Q: What does PET-OMat-S (machine-learned potential) give for Ag5CuSn2 (Pmm2)?
A: The volume per atom is 18.7 Å^3/atom.

Task: estimate the EAM (force field) result for NiFe (#99) (ε_biax = -0.5% in the (001) plane).
Answer: volume per atom 10.5 Å^3/atom
In experiments on unstrained NiFe (P4/mmm), the volume is 11.49 Å³/atom (diffraction).

Task: estimate the r²SCAN+SOC result for Th₂SbN₂ (#139) (ε_biax = -3% in the (001) plane).
Answer: volume per atom 21.9 Å^3/atom
When unstrained Th2SbN2 (I4/mmm) is measured, the volume is 22.25 Å³/atom (diffraction).

Task: estimate the PET-OMat-S (machine-learned potential) result for AuNiO₂ (#115) (+1.2% strain applied along the [110] axis).
Answer: volume per atom 13.0 Å^3/atom

Q: What does DFT (PBE) give for In₂YAlN₄ (#121)?
A: The volume per atom is 14.9 Å^3/atom.

Q: What does optB88-vdW give for W₂N (#162) (ε_biax = +2% in the (0001) plane)?
A: The volume per atom is 12.7 Å^3/atom.

Task: estimate the r2SCAN meta-GGA result for L12 Pd3Fe (Pm-3m).
Answer: volume per atom 14.4 Å^3/atom

Task: estimate the MACE-MPA-0 (machine-learned potential) result for V₂SiN₂S₂ (#187) (ε_biax = -1.6% in the (0001) plane).
Answer: volume per atom 11.4 Å^3/atom

Task: estimate the rVV10 result for InAl₂As₃ (#156).
Answer: volume per atom 23.3 Å^3/atom

Q: What does DFT (PBE) give for HfMoN₂ (#187)?
A: The volume per atom is 10.9 Å^3/atom.

Q: What does optB88-vdW give for RuNi (R-3m) (+1% biaxial strain in the (0001) plane)?
A: The volume per atom is 12.7 Å^3/atom.

Task: estimate the r²SCAN+D3(BJ) result for InGaAlSb3 (P3m1).
Answer: volume per atom 30.7 Å^3/atom

Q: What does PBE+D3(BJ) give for MoReS₃Se (#6) (ε_biax = +3% in the (001) plane)?
A: The volume per atom is 18.4 Å^3/atom.

Q: What does DFT-LDA give for Pb₅HgS₆ (#187)?
A: The volume per atom is 28.9 Å^3/atom.

Q: What does PET-OMat-S (machine-learned potential) give for Sn₂SSe (#166)?
A: The volume per atom is 26.4 Å^3/atom.

Q: What does DFT (PBEsol) give for TaWCr₂P₄ (#38)?
A: The volume per atom is 13.5 Å^3/atom.

Task: estimate the DFT (PBEsol) result for NiW₃ (#225).
Answer: volume per atom 14.5 Å^3/atom

Task: estimate the DFT (PBE) result for D03 Fe₃Si.
Answer: volume per atom 11.1 Å^3/atom
Measurements on it find a volume of 11.24 Å³/atom (diffraction).

Task: estimate the DFT (PBE) result for TiNb (#166) (at a pressure of 5 GPa).
Answer: volume per atom 17.4 Å^3/atom

Q: What does LDA+U give for PbTi₂SnO₆ (#123) (at a pressure of 12 GPa)?
A: The volume per atom is 11.3 Å^3/atom.

Q: What does DFT (PBE) give for ZrGa2-type TiAl₂ (-2.4% strain applied along the [100] axis)?
A: The volume per atom is 15.8 Å^3/atom.
When unstrained TiAl2 (Cmmm) is measured, the volume is 16.09 Å³/atom (diffraction).

Task: estimate the MACE-MPA-0 (machine-learned potential) result for Mg₂Zn₃O₅ (#44) (ε_biax = +2.4% in the (010) plane).
Answer: volume per atom 12.7 Å^3/atom

Q: What does MACE-MPA-0 (machine-learned potential) give for Li₃Cu₄NbO₈ (#12) (-2.4% strain applied along the [001] axis)?
A: The volume per atom is 10.0 Å^3/atom.

Task: estimate the DFT (PBEsol) result for YScSi₂O₇ (#5) (-1% strain applied along the [100] axis).
Answer: volume per atom 12.1 Å^3/atom

Q: What does DFT (PBEsol) give for Pt₄B₃ (#15)?
A: The volume per atom is 11.9 Å^3/atom.

Task: estimate the EAM (force field) result for B2 CoAl (at a pressure of 5 GPa).
Answer: volume per atom 12.6 Å^3/atom

Q: What does SevenNet-0 (machine-learned potential) give for Li₂NbBiO₆ (#146)?
A: The volume per atom is 12.4 Å^3/atom.

Q: What does PET-OMat-S (machine-learned potential) give for Ni₃Cu₃Sn₂ (#25) (ε_biax = +2.4% in the (001) plane)?
A: The volume per atom is 13.8 Å^3/atom.

Task: estimate the DFT (PBEsol) result for GaAl₇As₄Sb₄ (#8) (ε_biax = +3% in the (100) plane).
Answer: volume per atom 27.1 Å^3/atom

Task: estimate the RPBE result for SrMgCuBi₂ (#156).
Answer: volume per atom 31.4 Å^3/atom

Task: estimate the MACE-MPA-0 (machine-learned potential) result for MoGe (#198) (ε_biax = +1% in the (001) plane).
Answer: volume per atom 15.8 Å^3/atom

Task: estimate the r2SCAN meta-GGA result for CoPt₂NiAl₄ (#38).
Answer: volume per atom 13.1 Å^3/atom